Calculated properties

| Crystal | Symmetry | Functional | Result | expt. |
|---|---|---|---|---|
| LaNi2Sb2 | I4/mmm | DFT-r2SCAN | formation energy -0.69 eV per atom | - |
| Ti2O3S | C2 | DFT-PBEsol | volume 14.2 Å³ per atom | - |
| aluminium bromide | P21/c | r2SCAN+rVV10 | volume 32.1 Å³ per atom | volume 33.86 Å³/atom (diffraction) |
| Er2OS2 | P21/c | DFT-r2SCAN | formation energy -2.98 eV per atom | - |
| AlO(OH) | Pmn21 | DFT-r2SCAN | electronic permittivity 3.01; lowest optical vibration at Γ 286 cm⁻¹; highest vibration at Γ, with the longitudinal shift 2880 cm⁻¹ | - |
| InGa2Se3 | Cmcm | DFT-HSE06 | calculated least direct gap 1.54 eV | - |
| NaCaPd2H4 | P4/mmm | DFT-r2SCAN | volume 11.5 Å³ per atom | - |
| La2ThBe3Si3 | P63/mmc | PBEsol, Reuss's bound at 300 K | Reuss bulk modulus at 300 K by PBEsol 90.9 GPa | - |